Calculated properties

trigonal barium silicide (space group P-3m1, #164), -2.25% biaxial strain in the (11-20) plane, other dimensions held / r2SCAN (remark: doubtful) / direction-averaged resistivity scaling figure of merit (ρ0λ): 23.46 10⁻¹⁶ Ω m²
Zn2SnTe4 (zinc tin telluride) (space group I-4, #82) / HSE06 / calculated Eg^dir: 1.239 eV / harmonic mean of the directional hole effective masses: 0.242 mₑ / Hill-averaged shear modulus GH: 18.46 GPa / VRH Young's modulus: 45.75 GPa / single-crystal elastic constant C11: 45.71 GPa / single-crystal elastic constant C12: 24.18 GPa
intermetallic RuAuSn4 (space group P4/mmm, #123) / HSE06 / V/N: 22.6 Å³ per atom
SnSi2O6 (space group Ima2, #46) / HSE06 (remark: without LO-TO splitting) / top zone-centre optical mode: 1169 cm^-1
SrPdRhGe2 (strontium palladium rhodium germanide) (space group I-4m2, #119) / LAK / formation enthalpy: -0.68 eV per atom
BaCaPd2Al4 (space group Amm2) / HSE06 / frequency of the lowest Γ-point optical mode (negative values denote imaginary frequencies): 79.82 cm^-1
intermetallic Y2PdAg (space group P4/mmm, #123) / rev-vdW-DF2 (remark: doubtful) / avg. Fermi velocity vF: 4.635 10⁵ m/s
fluorite-type Sn2Pt / HSE06 (remark: without LO-TO splitting) / top zone-centre optical mode: 147 cm^-1
GaSeF (space group R3m, #160), at 6 GPa / HSE06+D3 / V/N: 18.7 Å³ per atom
Cs3SeO4H (space group P-43m, #215), on the lattice of Cs3SO4H / HSE06 / calculated E_gap: 3.07 eV
intermetallic Sc3Zr2TiCo6 (space group Cmmm, #65) / PBEsol+DMFT / maximum PM-phase persistent d-shell moment: 0.397 μ_B / maximum equal-time d-shell moment: 1.608 μ_B / quasiparticle mass renormalisation: 1.673
SrKCO3F (space group P-6m2, #187), -1% biaxial strain in the (0001) plane / r2SCAN / a: 5.200 Å / cell parameter along the c axis: 4.732 Å / calculated density: 3.083 g/cm3 / mean NN distance: 1.832 Å / shortest K nearest-neighbour distance: 2.918 Å / d_max from K to its first coordination shell: 3.002 Å; vs measured: unstrained SrKCO3F (P-6m2): a = 5.26, c = 4.696 Å
intermetallic V2TaSn (space group Cmcm, #63) / PBEsol+DMFT / maximum PM-phase persistent d-shell moment: 0.411 μ_B / maximum equal-time d-shell moment: 1.943 μ_B / quasiparticle mass renormalisation: 1.462
ZrTe2 (space group R-3m), +1% biaxial strain in the (0001) plane, other dimensions held / BEEF-vdW / frequency of the lowest Γ-point optical mode (negative values denote imaginary frequencies): 91.90 cm^-1
In3GaAsSb3 (space group R3m), on the lattice of In3GaPSb3 / PET-MAD-S 1.6 (machine-learned potential) (remark: without LO-TO splitting) / top zone-centre optical mode: 219 cm^-1
ordered Ta1.5Nb0.5Ru3 (space group Amm2, #38) / r2SCAN / V/N: 15.6 Å³ per atom
Sb4O4SeS (space group Pm, #6) / rVV10 / formation enthalpy: -0.94 eV per atom
lithium silicofluoride (space group P-31m, #162) / PET-MAD-S 1.6 (machine-learned potential) / Hill-averaged shear modulus GH: 48.12 GPa / VRH Young's modulus: 117.1 GPa / single-crystal elastic constant C11: 125.0 GPa / single-crystal elastic constant C12: 32.36 GPa / single-crystal elastic constant C13: 33.78 GPa / single-crystal elastic constant C33: 177.9 GPa
MnFe2ZnN (manganese iron zinc nitride) (space group P4/mmm, #123), +2% biaxial strain in the (110) plane, other dimensions held / HSE06 / calculated E_gap: 0.00 eV
ThCr2Si2-type Co2LaP2 (space group I4/mmm, #139), at 2 GPa / MACE-MPA-0 (machine-learned potential) / V/N: 15.7 Å³ per atom
La2SrTe2F4 (space group I4/mmm, #139) / HSE06 / formation enthalpy: -3.31 eV per atom
NbW3CN3 (space group Pmm2) / r2SCAN / calculated density: 13.96 g/cm3 / mean NN distance: 2.186 Å / a: 2.848 Å / lattice parameter b: 2.902 Å / cell parameter along the c axis: 10.05 Å / ⟨dNN⟩ (Nb site, 6-fold coordination): 2.220 Å
CdLiNaSiS2Se2 (space group P1, #1) / r²SCAN+D3(BJ) (remark: doubtful) / harmonic mean of the directional hole effective masses: 1.224 mₑ
intermetallic NaLi5 (space group P-62m, #189) / PET-OMAD-S (machine-learned potential) / transverse wave speed cT in a polycrystalline solid: 2.334 km/s / ΘD (elastic): 275.2 K